First-principles data

Compound & Space group & Method & Volume [Å³/atom] & measured \\
\hline
TaNbCl$_{8}$ & C2, #5 & MACE-MPA-0+D3(BJ) (machine-learned potential) & 24.9 & - \\
alpha-LiMgP & - & MACE-MPA-0 (machine-learned potential) & 17.9 & - \\
YCo2Ni2B & C222 & DFT (PBEsol) & 11.8 & - \\
LiInAsCl & R3m & MACE-MPA-0 (machine-learned potential) & 26.7 & - \\
Bi$_{7}$Si & Pm$\bar{3}$m, #221 & DFT (PBEsol) & 31.6 & - \\
TiAlO3 & R3c & MACE-MPA-0 (machine-learned potential) & 9.6 & - \\
NaLiTa$_{2}$O$_{6}$ & R3, #146 & DFT (PBE) & 11.7 & - \\
Mg4SnPbP4 & I-42m & PW91 & 21.9 & - \\
K2PtCl6-type Rb$_{2}$TiCl$_{6}$ & - & PET-OMat-S (machine-learned potential) & 29.9 & volume 27.13 Å³/atom (diffraction) \\
As$_{4}$S$_{2}$Se$_{2}$Br$_{3}$Cl & Pm, #6 & PBE+D3(BJ) & 24.1 & - \\
InGa$_{2}$AsP$_{2}$ & P4mm, #99 & PET-OMAD-S (machine-learned potential) & 19.1 & - \\
Be$_{2}$CdZnTe$_{2}$Se$_{2}$ & Cm, #8 & DFT (PBEsol) & 23.3 & - \\
RuO$_{2}$ & P4$_{2}$/mnm, #136 & SevenNet-0 (machine-learned potential) & 10.8 & volume 10.45 Å³/atom (diffraction) \\
GaAl$_{2}$P$_{3}$ & P3m1, #156 & DFT (PBEsol) & 20.4 & - \\
P$_{4}$SeS$_{5}$ & Cm, #8 & r2SCAN+D4 & 20.6 & - \\
Sr & Im$\bar{3}$m, #229 & PBE+D4 & 55.8 & Sr (Fm-3m): volume 56.32 Å³/atom (diffraction) \\
chalcopyrite CuGaSe$_{2}$ & - & DFT (PBEsol) & 21.7 & volume 21.76 Å³/atom (293 K, diffraction) \\
MnCo$_{2}$Pd & P4mm, #99 & MACE-MPA-0 (machine-learned potential) & 13.0 & - \\
Ga$_{2}$PSb & R3m, #160 & SevenNet-0 (machine-learned potential) & 24.9 & - \\
t-barium tin tetrafluoride & - & rev-vdW-DF2 & 17.5 & - \\
Cu2NI & C2 & PBE+D4 & 19.9 & - \\
white tin (Sn) & - & DFT (PBE) & 28.2 & volume 27.06 Å³/atom (298 K, diffraction) \\
In$_{3}$Sn & Fm$\bar{3}$m, #225 & DFT (r2SCAN) & 26.9 & - \\
MnP-type PtGe & Pnma, #62 & PET-MAD-S 1.6 (machine-learned potential) & 16.4 & volume 16.08 Å³/atom (diffraction) \\
ZrSnS4 & Imma & MACE-MPA-0+D3(BJ) (machine-learned potential) & 23.0 & - \\
CaCd$_{3}$ & Pm$\bar{3}$m, #221 & revPBE & 26.2 & - \\
chalcopyrite CuInSe2 & I-42d & DFT (PBEsol) & 24.1 & volume 24.30 Å³/atom (293 K, diffraction) \\
Zr$_{2}$NiPtGe$_{2}$ & P$\bar{4}$m2, #115 & DFT (r2SCAN) & 18.2 & - \\
ZrTiN$_{2}$O & Cc, #9 & SevenNet-l3i5 (machine-learned potential) & 11.9 & - \\
PtPdZn$_{2}$ & Cmcm, #63 & DFT (PBEsol) & 13.8 & - \\
WMoN$_{2}$ & P3m1, #156 & DFT (PBEsol) & 11.5 & - \\
HfTiO$_{4}$ & I4$_{1}$/amd, #141 & DFT (PBEsol) & 12.0 & - \\